Ru-Cu-Co compound RuCuCo (P3m1) / PET-OMat-S (machine-learned potential) / Voigt–Reuss–Hill shear modulus: 89.39 GPa / polycrystalline Young's modulus (Hill): 231.1 GPa / C11: 339.4 GPa / C12: 138.0 GPa / C13: 102.2 GPa / C33: 312.9 GPa
gadolinium copper silicide GdCuSi (P4/nmm) / BEEF-vdW / average DOS within approximately ±0.2 eV of the Fermi level: 0.346 states/eV per atom / degree of spin polarisation around EF: 15.90 % / largest atomic spin magnetic moment: 6.840 Bohr magnetons
K2TaNbO6 (Cm), +1% uniaxial strain along [001] / DFT (PBEsol) / static dielectric constant κ: 80.5; vs experimental value: KTa0.50Nb0.50O3 (alloy): static permittivity 290 (at 12.5 GHz, 350 nm film on R-plane sapphire, resonant cavity)
La-Li-Sn compound La₃Li₂Sn₂ (Immm) / vdW-DF / average DOS within approximately ±0.2 eV of the Fermi level: 0.996 states/eV per atom
lanthanum bismuth aluminum oxide LaBiAl₂O₆ (P4/mmm), using the LaLuAl₂O₆ cell parameters / r2SCAN meta-GGA / avg. NN distance rNN: 2.012 Å / avg. NN distance at the Bi site (12 neighbors): 2.629 Å
CuNpPO (P4/nmm), uniaxial [001] strain of +2.4% / r2SCAN meta-GGA / average DOS within approximately ±0.2 eV of the Fermi level: 0.943 states/eV per atom / degree of spin polarisation around EF: 87.97 % / largest atomic spin magnetic moment: 2.866 Bohr magnetons / elastic strain energy: 3.344 meV per atom / σ (uniaxial, tension positive): 2.831 GPa
wurtz-stannite FeCu₂SiSe₄ / TASK (remark: not the ground state) / total magnetic moment per atom: 0.50 Bohr magnetons per atom
lead cadmium tin sulfide Pb₂Cd₂SnS₅ (I4mm), +1% (110) biaxial strain, out-of-plane dimension fixed / PET-OMAD-S (machine-learned potential) / elastic strain energy: 1.885 meV per atom / direction-averaged in-plane stress σip (positive for tension): 1.268 GPa
Rh-Co-Ni compound RhCo₂Ni (Pmm2) / DFT (PBEsol) / cell volume per atom: 11.4 Å^3/atom
Bi₂SbS₄ (Imma), uniaxial [100] strain of +2% / HSE06 hybrid DFT / average DOS within approximately ±0.4 eV of the Fermi level: 0.295 states/eV per atom / elastic strain energy: 0.601 meV per atom / σ (uniaxial, tension positive): 0.298 GPa
CuIn5 (P4/mmm) / PET-MAD-S 1.6 (machine-learned potential) / cell volume per atom: 22.9 Å^3/atom
scandium sulfide Sc₂S (P6₃mc) / r2SCAN meta-GGA / average DOS within approximately ±0.2 eV of the Fermi level: 0.911 states/eV per atom
L12 PtFe₃ (Pm3̄m), parallel spin configuration / BEEF-vdW / cell volume per atom: 13.2 Å^3/atom; vs experimental value: PtFe3 (Pm-3m): volume 12.97 Å³/atom (diffraction)
Ba-Ga compound Ba₅Ga₆ (P6̄m2) / PET-OMat-S (machine-learned potential) / lowest q = 0 optical phonon frequency ν_opt (minus sign if imaginary): 35.54 1/cm
Hg₂Cd₅Se₂Te₅ (R3m) / HSE06 hybrid DFT (remark: doubtful: it includes the strain energy of another functional's geometry) / E_form: -0.52 eV/atom
Al₅Cu₂NiCoRu (Amm2), uniaxial [001] strain of -3.6% / HSE06 hybrid DFT / average DOS within approximately ±0.2 eV of the Fermi level: 0.198 states/eV per atom / degree of spin polarisation around EF: 14.39 % / largest atomic spin magnetic moment: 1.341 Bohr magnetons
SiBiSe₃ (R3̄) / PET-OMAD-S+D3(BJ) (machine-learned potential) / Voigt–Reuss–Hill shear modulus: 18.78 GPa / polycrystalline Young's modulus (Hill): 48.66 GPa / C11: 89.79 GPa / C12: 40.63 GPa / C13: 26.03 GPa / C33: 37.02 GPa
C10H10Fe (P21/c), at 4 GPa / GW (G0W0@HSE06) / calculated energy band gap: 5.35 eV
potassium iron fluoride KFeF₆ (R3̄) / PET-OMat-S (machine-learned potential) / cell volume per atom: 15.2 Å^3/atom
NaLaTi2O6 (P4/mmm) / SevenNet-0 (machine-learned potential) / Voigt–Reuss–Hill shear modulus: 83.52 GPa / polycrystalline Young's modulus (Hill): 215.8 GPa / C11: 302.1 GPa / C12: 94.47 GPa / C13: 117.6 GPa / C33: 295.0 GPa
Kr (P63/mmc), +2% uniaxial strain along [1-100], other dimensions held / r²SCAN+D3(BJ) (remark: without LO-TO splitting) / top zone-centre optical mode: 48 1/cm
Nb-Pt-Al compound NbPt₂Al (Fm3̄m) / MS1 / cell volume per atom: 15.7 Å^3/atom
K4HF3 (Pm-3m) / evGW0@PBEsol / calculated smallest valence-to-conduction band gap at the same k-point: 8.783 eV
Sc-Mn-Pd compound Sc₃Mn₂Pd (P4/mmm) / DFT (PBEsol) / cell volume per atom: 16.3 Å^3/atom